Computed values

HSE predicts that rhombohedral ordered Mg₀.₅Hg₀.₅S (No. 166) (at 6 GPa) has a calculated Eg of 2.0 eV.
HSEsol gives orthorhombic manganese monoxide (No. 36) (remark: doubtful: it relaxed to a cell whose proportions differ from the given one's by over 8%) a calculated Eg of 1.9 eV. Measurements on MnO (Fm-3m) find a band gap of 3.9 eV.
r²SCAN+SOC predicts that rhombohedral YInSe₂ (No. 166) has a calculated Eg of 1.0 eV.
HSE predicts that t-lanthanum orthoniobate (+1.5% uniaxial strain along [001]) has a calculated Eg of 5.8 eV. Experiment gives unstrained LaNbO4 (monoclinic fergusonite, C2/c) a band gap of 4.35 eV (powder, UV-vis diffuse reflectance).
BEEF-vdW gives trigonal Lu₃AsS₂ (No. 164) a calculated Eg of 0.0 eV.
r²SCAN gives CdZnSSe (R3m) a calculated Eg of 1.6 eV. In experiments on Cd0.5Zn0.5S0.5Se0.5 (wurtzite, P63mc), the band gap is 2.45 eV (film, 300 K, optical transmission).
ωB97X gives KTaO3 (Pm-3m) (+0.5% uniaxial strain along [110]) a calculated Eg of 8.5 eV. As measured, unstrained KTaO3 (Pm-3m) has a band gap of 3.6 eV (powder, diffuse reflectance absorption spectroscopy).
revM06 gives rhombohedral ordered Cd₀.₈Mg₀.₂S (No. 160) a calculated Eg of 3.8 eV.
LC-ωPBE gives trigonal CdBeZn₂S₄ (No. 156) (on the lattice of MgBeZn2S4) a calculated Eg of 8.2 eV.
DFT-LDA gives rhombohedral CaPdP₂O₆ (No. 146) a calculated Eg of 0.6 eV.
r²SCAN gives LaNiCuGa (R3m) (-1.5% uniaxial strain along [1-100]) a calculated Eg of 0.0 eV.
HSE gives orthorhombic MgHfZnGa (No. 47) (+1.5% biaxial strain in the (010) plane) a calculated Eg of 0.0 eV.